Calculated properties

* Hf5C2N3 in R-3m: r2SCAN meta-GGA formation energy -1.6 eV/atom
* trigonal WSnS3Se in #156: rev-vdW-DF2 formation energy -0.4 eV/atom
* In2Al8P5Sb5 in Cm: PET-OMAD-S (machine-learned potential) formation energy -0.3 eV/atom
* Zr6NiTe2 in P-62m: RPBE formation energy -0.6 eV/atom
* rhombohedral BiAlO3 in #160: GGA-PBE formation energy -2.1 eV/atom
* tetragonal BaLi2SnSe4 in #113: PET-OMat-S (machine-learned potential) formation energy -0.9 eV/atom
* corundum-type indium(III) oxide: SCAN (remark: doubtful: it includes the strain energy of another functional's geometry) formation energy -1.9 eV/atom [expt.: formation enthalpy = -925.92 kJ/mol (α, 298 K)]
* AuAsSn2O6 in Pmm2: GGA-PBE formation energy -0.9 eV/atom
* rhombohedral FeZrO3 in #161: GGA-PBE formation energy -2.3 eV/atom
* Sr2CaTi2O7 in I4mm: vdW-DF-C09 (remark: doubtful: it includes the strain energy of another functional's geometry) formation energy -3.5 eV/atom
* cubic dibarium silicide (Ba2Si) in #225: r2SCAN+D3(BJ) formation energy -0.4 eV/atom [expt.: Ba2Si (Pnma): formation enthalpy = -107 kJ/mol (powder, Knudsen effusion vapour pressures)]
* hexagonal Ta2RuN3 in #189: GGA-PBE formation energy -0.7 eV/atom
* cubic Fe3HgC in #221: GGA-PBE formation energy 0.2 eV/atom
* Mg3ScGaO6 in R3m: GGA-PBEsol formation energy -2.8 eV/atom
* tetragonal Tl2201: vdW-DF-C09 formation energy -1.7 eV/atom
* rhombohedral CdCu3SnSiO8 in #160: GGA-PBEsol formation energy -1.2 eV/atom
* rhombohedral HfNb3WC5 in #160: GGA-PBE (remark: doubtful: it includes the strain energy of another functional's geometry) formation energy -0.5 eV/atom
* rhombohedral CaAl2TiO6 in #155: GGA-PBE formation energy -2.9 eV/atom
* tetragonal CuAlSn in #107: AM05 formation energy 0.1 eV/atom
* hexagonal NbPF in #187: DFT-LDA (remark: doubtful: it includes the strain energy of another functional's geometry) formation energy -1.1 eV/atom
* orthorhombic Ta3Al5 in #47: DFT-LDA (remark: doubtful: it includes the strain energy of another functional's geometry) formation energy -0.2 eV/atom
* orthorhombic Ba2CuO3 in #71: GGA-PBEsol (remark: doubtful) formation energy -2.0 eV/atom
* PbZrO3 in I4/m: SevenNet-l3i5 (machine-learned potential) formation energy -2.4 eV/atom
* orthorhombic In5ScN6 in #25: optB88-vdW (remark: doubtful: it includes the strain energy of another functional's geometry) formation energy -0.5 eV/atom
* orthorhombic TiMnB in #69: PET-OMat-S (machine-learned potential) formation energy -0.5 eV/atom
* orthorhombic TiVGe2Si2 in #22: PET-MAD-S 1.6 (machine-learned potential) formation energy -0.4 eV/atom
* BaSc2ZrO6 in P4/mmm: GGA-PBEsol formation energy -3.0 eV/atom
* monoclinic Ag2InGaO4 in #12: r2SCAN meta-GGA formation energy -1.3 eV/atom
* cubic Na2Cd3Te4 in #215: r2SCAN+rVV10 formation energy -0.7 eV/atom
* orthorhombic LiNi3Cu3Sn in #38: r2SCAN+rVV10 (remark: doubtful: it includes the strain energy of another functional's geometry) formation energy 0.0 eV/atom
* cubic perovskite cesium germanium triiodide: GGA-PBEsol formation energy -1.0 eV/atom
* orthorhombic NaIO2Br2 in #63: LAK (remark: doubtful: it includes the strain energy of another functional's geometry) formation energy -0.8 eV/atom